K2BaSrI6 (C2/m) by GGA-PBEsol => volume 44 Å³/atom
La2Pt2Hg (Immm) by r²SCAN (remark: doubtful: it relaxed to a cell whose proportions differ from the given one's by over 8%) => volume 25 Å³/atom
IrAg7 (Fm-3m), (001)-plane biaxial strain: +3% by GGA-PBEsol => volume 16 Å³/atom
Ag4TiTe4 (I-42m) by PET-OMAD-S+D3(BJ) (machine-learned potential) => volume 27 Å³/atom
Zr2RuZn (P4/mmm) by optB86b-vdW => volume 18 Å³/atom
TaVNbRu (Imma) by HSE => volume 15 Å³/atom
monoclinic lanthanum orthoniobate, uniaxially strained by +0.8% along [001] by WC => volume 14 Å³/atom; vs measured: unstrained LaNbO4 (C2/c): volume = 13.85 Å³/atom (diffraction)
Ba2BiNbO6 (R-3), (0001)-plane biaxial strain: -1% by r²SCAN => volume 16 Å³/atom
AcGaF6 (R-3m), at 12 GPa by r²SCAN => volume 12 Å³/atom
Mn4Pd3Cu (P4/mmm) by PET-OMat-S (machine-learned potential) (remark: not the ground state) => volume 15 Å³/atom
GaB2NAs2 (P3m1) by DFT-LDA => volume 13 Å³/atom
BaAu2GeTe4 (I222) by GGA-PBEsol (remark: doubtful: it relaxed to a cell whose proportions differ from the given one's by over 8%) => volume 31 Å³/atom
GdIr2Ga2 (I4/mmm), uniaxially strained by +1% along [001] by PET-OMat-S (machine-learned potential) => volume 18 Å³/atom
CuIn2PSe2 (I-4m2) by PET-OMAD-S (machine-learned potential) => volume 25 Å³/atom
Nb2VMn3 (P4/mmm) by r²SCAN => volume 13 Å³/atom
ZrZnSi (P-6m2) by OFR2 => volume 16 Å³/atom
Mn4CP (I422) by GGA-PBEsol => volume 9 Å³/atom
CsRbCa2Sb2 (P4mm) by DFT-LDA => volume 39 Å³/atom
BaHBr2 (P2/m) by r2SCAN+D4 => volume 29 Å³/atom
GeS2 (germanium disulphide) (Fdd2), uniaxially strained by -0.8% along [010] by HSE12s => volume 28 Å³/atom; vs measured: unstrained GeS2 (Fdd2): volume = 24.82 Å³/atom (diffraction)
InTaO4 (indium orthotantalate) (F-43m) by vdW-DF2 => volume 32 Å³/atom; vs measured: InTaO4 (P2/c): volume = 11.98 Å³/atom (diffraction)
AlSiCN (P3m1), +2.4% biaxial strain in the (0001) plane by r²SCAN => volume 11 Å³/atom
InGa2AsSb2 (P3m1) by r²SCAN => volume 29 Å³/atom
TaNiCo4 (F-43m) by optB88-vdW => volume 12 Å³/atom